DFT results

Crystal, Space group, Case, Method, Remark, Result, experimental value
Zn4Se3S, P-43m, -, PBEsol, -, "isotropic shear modulus μ (Hill approximation) 29.62 GPa; Young's modulus (Voigt–Reuss–Hill average) 77.61 GPa; highest zone-center phonon frequency of the computed cell 286.8 cm^-1; energy of mixing ΔE_mix (reference states: ZnSe and ZnS, both in space group F-43m) 7.297 meV atom⁻¹; VRH Poisson's ratio 0.310; polycrystalline longitudinal elastic wave velocity vl 4.593 km s⁻¹", -
intermetallic TaRhRu2, P4/mmm, -, PET-OMat-S (machine-learned potential), -, enthalpy of formation -0.3 eV per atom, -
intermetallic NbCo2Al, P4/mmm, -, LDA, -, DOS within ~0.2 eV of EF 0.692 states/eV per atom; mean carrier speed at the Fermi energy 4.046 10⁵ m/s, -
rutile SnO2, P42/mnm, started as rutile, PET-OMAD-S (machine-learned potential), without LO-TO splitting, maximum zone-center phonon frequency (no LO-TO splitting) 724 cm^-1, "highest zone-centre phonon 773 cm⁻¹ (rutile (cassiterite), Raman)"
AlAs (aluminum arsenide), -, "+1.5% biaxial strain in the (110) plane, other dimensions held", PBE, without LO-TO splitting, maximum zone-center phonon frequency (no LO-TO splitting) 336 cm^-1, "unstrained AlAs (zinc blende, F-43m): highest zone-centre phonon 363 cm⁻¹ (Raman)"
B3 BeS, -, -, PBE, -, mh* (harmonic average over directions) 0.467 m_e, -
BeZn2S3 (beryllium zinc sulfide), P3m1, +3% biaxial strain in the (10-10) plane, PBEsol, without LO-TO splitting, maximum zone-center phonon frequency (no LO-TO splitting) 553 cm^-1, -
α-GeTe, R3m, -, r2SCAN, -, electron effective mass 0.19 m_e, -
KSnP, P63mc, -, PET-OMAD-S (machine-learned potential), without LO-TO splitting, maximum zone-center phonon frequency (no LO-TO splitting) 302 cm^-1, -
NiCu2Al3, P4/mmm, -, PBEsol, -, DOS within ~0.2 eV of EF 0.211 states/eV per atom, -
intermetallic TiAl2Ru3, P4/mmm, -, PBEsol, -, enthalpy of formation -0.7 eV per atom, -
Ga2AlAs3, I-4m2, +0.75% uniaxial strain along [100], PBEsol, without LO-TO splitting, maximum zone-center phonon frequency (no LO-TO splitting) 370 cm^-1, -
anti-CdI2-type Ta2C, -, -3.6% biaxial strain in the (0001) plane, r2SCAN, doubtful, mean carrier speed at the Fermi energy 4.387 10⁵ m/s, -
LiNi2Si, Fm-3m, -, PBEsol, -, incompressibility 166 GPa, -
KI, Fm-3m, at 3 GPa, PBEsol, "doubtful: the k-mesh, or the interpolation on it, may be too coarse", average linear thermal expansion coefficient at 300 K 18.95 ppm/°C; Grüneisen parameter at 300 K 1.328, "KI (Fm-3m) at ambient pressure: Grüneisen parameter 1.55 (high-temperature harmonic limit, corrected to fixed volume, thermal expansion and bulk modulus); KI (cubic, Fm-3m) at ambient pressure: linear thermal expansion coefficient 40.3 10⁻⁶/K"
InAlP2 (indium aluminum phosphide), P-4m2, -, PBEsol, -, lowest optical-branch frequency at the BZ center (negative for an imaginary mode) 96.48 cm^-1; average lattice thermal conductivity at 300 K 34.61 W/m-K; 300 K lattice thermal conductivity (LTC) transverse to the c axis 38.13 W/m-K; c-axis lattice thermal conductivity at 300 K 27.59 W/m-K; average κL at 300 K (isotopically pure) 34.70 W/m-K, -